First-principles data

CsRbNa2Zr2O6 (Amm2); r2SCAN meta-GGA; mean electronic relative permittivity 3.104; long-wavelength refractive index (mean over directions) 1.762
MgCdSe2 (P-4m2), +1.5% biaxial strain in the (100) plane; DFT (PBEsol) (remark: doubtful); mean electronic relative permittivity 6.037; long-wavelength refractive index (mean over directions) 2.457
Sr2Se3S3 (P1); DFT (PBEsol) (remark: doubtful); mean electronic relative permittivity 8.715; long-wavelength refractive index (mean over directions) 2.952
CsMgAs (C2/m); r2SCAN meta-GGA (remark: doubtful); mean electronic relative permittivity 5.988; long-wavelength refractive index (mean over directions) 2.447
GaAlB2AsP3 (Pm); DFT (PBEsol) (remark: doubtful); mean electronic relative permittivity 10.65; long-wavelength refractive index (mean over directions) 3.263
Rb2MgCl4 (I4/mmm); AK13; mean electronic relative permittivity 2.206; long-wavelength refractive index (mean over directions) 1.485; birefringence (extraordinary less ordinary index) -0.004
BaCdOPo (P63mc), +1.5% biaxial strain in the (10-10) plane; r²SCAN+D3(BJ)-ATM (remark: doubtful); mean electronic relative permittivity 6.436; long-wavelength refractive index (mean over directions) 2.537
RbScC2S6 (R-3); DFT (PBEsol) (remark: doubtful); mean electronic relative permittivity 5.485; long-wavelength refractive index (mean over directions) 2.342
CsKPdC2 (P3m1); EV93; mean electronic relative permittivity 4.713; long-wavelength refractive index (mean over directions) 2.171
Cs3TlF4 (R3m); r2SCAN meta-GGA; mean electronic relative permittivity 2.543; long-wavelength refractive index (mean over directions) 1.595; birefringence (extraordinary less ordinary index) 0.008
BaTiNb2O8 (P-3m1), -1.5% uniaxial strain along [11-20]; r2SCAN meta-GGA; mean electronic relative permittivity 3.889; long-wavelength refractive index (mean over directions) 1.972
Na2LiGaI4 (I4/mmm); HLE16; mean electronic relative permittivity 3.513; long-wavelength refractive index (mean over directions) 1.874; birefringence (extraordinary less ordinary index) -0.107
LuFCl2 (C2/c); r2SCAN meta-GGA; mean electronic relative permittivity 3.356; long-wavelength refractive index (mean over directions) 1.832
LiLuTe2 (P-3m1); DFT (PBEsol); mean electronic relative permittivity 9.836; long-wavelength refractive index (mean over directions) 3.136
Pb2CdS3 (Immm); DFT (PBEsol) (remark: doubtful); mean electronic relative permittivity 14.46; long-wavelength refractive index (mean over directions) 3.803
Be2Zn2SeS3 (Cm); r²SCAN+D3(BJ)-ATM; mean electronic relative permittivity 5.393; long-wavelength refractive index (mean over directions) 2.322
CsKGeCl6 (F-43m); DFT-LDA; mean electronic relative permittivity 2.988; long-wavelength refractive index (mean over directions) 1.729; birefringence (extraordinary less ordinary index) 0.000
NaLi3H4Se4 (C2); r²SCAN+D3(BJ); mean electronic relative permittivity 3.147; long-wavelength refractive index (mean over directions) 1.774
Ba2ZnF6 (P-3m1); r²SCAN+D3(BJ)-ATM; mean electronic relative permittivity 2.582; long-wavelength refractive index (mean over directions) 1.607; birefringence (extraordinary less ordinary index) -0.002
CaZrPbO5 (P-1); EV93; mean electronic relative permittivity 4.944; long-wavelength refractive index (mean over directions) 2.223
M-fergusonite lutetium orthoniobate, [100] axis strained uniaxially by +2.4%; r²SCAN+D3(BJ)-ATM; mean electronic relative permittivity 4.591; long-wavelength refractive index (mean over directions) 2.143
Cs3AgO2 (Ibam); DFT (PBEsol); mean electronic relative permittivity 4.111; long-wavelength refractive index (mean over directions) 2.028
BaSr2Pb3Se5S (P1); DFT (PBEsol); mean electronic relative permittivity 8.461; long-wavelength refractive index (mean over directions) 2.909
Cs2KInCl6 (R-3); DFT (PBEsol); mean electronic relative permittivity 2.787; long-wavelength refractive index (mean over directions) 1.669; birefringence (extraordinary less ordinary index) 0.004
alpha-cadmium diphosphide, -1.5% [010] uniaxial strain, lateral dimensions fixed; HLE16; mean electronic relative permittivity 7.160; long-wavelength refractive index (mean over directions) 2.676; vs measured: unstrained CdP2 (P43212): refractive index = 3.281 (single crystal, at 632.8 nm, along c, 293 K); unstrained CdP2 (tetragonal): electronic permittivity = 8.1 (single crystal, in the basal plane, 300 K, infrared reflectivity oscillator fit)
MgZrIrTl (F-43m); SG4 (remark: doubtful); mean electronic relative permittivity 22.00; long-wavelength refractive index (mean over directions) 4.691
CsRbH4N2 (Pm), +3% equibiaxial strain in (001), other strain components zero; r2SCAN meta-GGA; mean electronic relative permittivity 2.590; long-wavelength refractive index (mean over directions) 1.609
LaYIn2O6 (Pmn21); r2SCAN meta-GGA; mean electronic relative permittivity 4.357; long-wavelength refractive index (mean over directions) 2.087
KZn2AlS4 (I-42m); r2SCAN meta-GGA; mean electronic relative permittivity 4.848; long-wavelength refractive index (mean over directions) 2.202; birefringence (extraordinary less ordinary index) -0.159
Mg2HgZnTe3Se (Pm); DFT-LDA (remark: doubtful); mean electronic relative permittivity 8.057; long-wavelength refractive index (mean over directions) 2.838
Mg2HgZnS4 (P3m1); DFT (PBEsol) (remark: doubtful); mean electronic relative permittivity 5.726; mean lattice thermal conductivity at 300 K 3.852 W/(m K); lattice thermal conductivity across the c axis at 300 K 5.101 W/(m K); lattice thermal conductivity along the c axis at 300 K 1.354 W/(m K); mean lattice thermal conductivity at 300 K with a single isotope of each element 3.948 W/(m K); long-wavelength refractive index (mean over directions) 2.393
RbCs4F5 (C2/m); DFT (PBEsol); mean electronic relative permittivity 2.377; long-wavelength refractive index (mean over directions) 1.542